DFT results

WMoO6 (P3m1) / r²SCAN / average volume per atom: 15.3 Å^3/atom
monoclinic O₂₀Sn₃Ta₇ (C2/c, monoclinic) / r²SCAN / average volume per atom: 13.1 Å^3/atom
tetragonal AsBFe₂Mn₂Sb (P4/m, tetragonal) / r²SCAN / average volume per atom: 13.5 Å^3/atom
TaVHgC (P-3m1) / r²SCAN / average volume per atom: 14.6 Å^3/atom
CaIr2P2 (P3221) / r²SCAN / average volume per atom: 17.8 Å^3/atom [experimental value: volume = 17.74 Å³/atom (diffraction)]
Pd3TeO6 (Ia-3) / r²SCAN / average volume per atom: 12.4 Å^3/atom
orthorhombic Be₃CaO₄ (Pmn2₁, orthorhombic) / r²SCAN / average volume per atom: 9.5 Å^3/atom
hexagonal Co₅W (P6₃/mmc, hexagonal) / r²SCAN / average volume per atom: 11.2 Å^3/atom
trigonal As₂Te₃ (P-31c, trigonal) / r2SCAN+rVV10 / average volume per atom: 29.4 Å^3/atom [experimental value: As2Te3 (C2/m): volume = 28.25 Å³/atom (diffraction)]
tetragonal CaSbTeY (P4/mmm, tetragonal) / r2SCAN+rVV10 / average volume per atom: 30.6 Å^3/atom
cubic La₆Mg₂₃ (Fm-3m, cubic) / r²SCAN / average volume per atom: 26.6 Å^3/atom
Sr16Te15 (Im-3m), no spin / r2SCAN+rVV10 / average volume per atom: 38.0 Å^3/atom
tetragonal AlHN₄ThY₂ (I4/mcm, tetragonal) / r²SCAN / average volume per atom: 12.5 Å^3/atom
AgS2 (Pa-3) / r2SCAN+rVV10 / average volume per atom: 19.5 Å^3/atom
orthorhombic AgAlS₂ (Pmc2₁, orthorhombic) / r2SCAN+rVV10 / average volume per atom: 21.0 Å^3/atom [experimental value: AgAlS2 (P3m1): volume = 18.14 Å³/atom (diffraction)]
Sr7In (Cmcm) / r²SCAN / average volume per atom: 50.6 Å^3/atom
RbNaNiAs2 (Cmcm) / HSE / average volume per atom: 24.5 Å^3/atom
MgTe2 (P-3m1) / rev-vdW-DF2 / average volume per atom: 28.6 Å^3/atom [experimental value: MgTe2 (Pa-3): volume = 28.89 Å³/atom (diffraction)]
cubic Co₂₇LuMn₂₆ (Pm-3m, cubic) / r²SCAN / average volume per atom: 11.7 Å^3/atom
tetragonal O₁₆Ru₄Sr₃ (P-4, tetragonal) / r2SCAN+U / average volume per atom: 15.4 Å^3/atom
PmB6 (Pm-3m) / r²SCAN / average volume per atom: 10.0 Å^3/atom
Sr4ThCO4 (I4/mmm) / r2SCAN+rVV10 / average volume per atom: 17.5 Å^3/atom
hexagonal AlAs (P6₃, hexagonal) / r2SCAN+rVV10 / average volume per atom: 23.1 Å^3/atom [experimental value: AlAs (F-43m): volume = 22.67 Å³/atom (diffraction)]
orthorhombic Cs₂GeSe₃ (Cmce, orthorhombic) / r2SCAN+rVV10 / average volume per atom: 42.5 Å^3/atom